First-principles data

With HSE, we obtain for ilmenite-type MgSnO3 a volume of 11.2 Å³/atom.

With optB86b-vdW, we obtain for MgBr2 [P-3m1] a volume of 26.7 Å³/atom.

Calculations on RbGaO2 [I-42d] with r²SCAN yield a volume of 16.3 Å³/atom.

With GGA-PBE, we obtain for Li3F2 [P-3m1] a volume of 10.7 Å³/atom.

Calculations on GaAl2 [R-3m] with r²SCAN yield a volume of 16.6 Å³/atom.

Calculations on CaPb2Br6 [P312] with rev-vdW-DF2 yield a volume of 35.1 Å³/atom.

With r²SCAN, we obtain for K2TeS2 [Imm2] a volume of 29.6 Å³/atom.

Calculations on Mo2B [I4/m] with r²SCAN yield a volume of 12.2 Å³/atom. When Mo2B (I4/mcm) is measured, the volume is 12.15 Å³/atom (diffraction).

With r²SCAN, we obtain for GdReH9 [P-6m2] a volume of 7.6 Å³/atom.

Calculations on K2BaTi2N4 [I41/acd] with GGA-PBEsol yield a volume of 17.2 Å³/atom.

Calculations on TiAl2B4 [Immm] with GGA-PBEsol yield a volume of 9.2 Å³/atom.

Calculations on Rb2CdSnTe4 [I-42m] with r2SCAN+rVV10 yield a volume of 35.9 Å³/atom.

Calculations on hexagonal K3Sb with r2SCAN+rVV10 yield a volume of 42.0 Å³/atom. In the lab, it shows a volume of 42.02 Å³/atom (diffraction).

With r2SCAN+rVV10, we obtain for LaRh [P213] a volume of 24.2 Å³/atom.

Calculations on Ag5Cu3S4 [R-3m] with r²SCAN yield a volume of 19.0 Å³/atom.

Calculations on NaVWO6 [Ima2] with r²SCAN yield a volume of 14.3 Å³/atom.

Calculations on Mg6CdIn [P-6m2] with r²SCAN yield a volume of 21.8 Å³/atom.

With r2SCAN+rVV10, we obtain for NaSnN [P63mc] a volume of 17.2 Å³/atom. In the lab, it shows a volume of 17.44 Å³/atom (220 K, diffraction).

With r²SCAN, we obtain for PdV2O6 [P2/m] a volume of 15.4 Å³/atom.

Calculations on PaRu3C [Pm-3m] with r²SCAN yield a volume of 14.3 Å³/atom.

Calculations on CaAgSn [Pnma] with r²SCAN yield a volume of 24.6 Å³/atom.

Calculations on TiZn7 [Fm-3m] with r²SCAN yield a volume of 14.7 Å³/atom.

Calculations on D019 Mg0.75Cd0.25 with r²SCAN yield a volume of 21.4 Å³/atom.

With r2SCAN+rVV10, we obtain for Rb2ZnS2 [Ibam] a volume of 28.2 Å³/atom.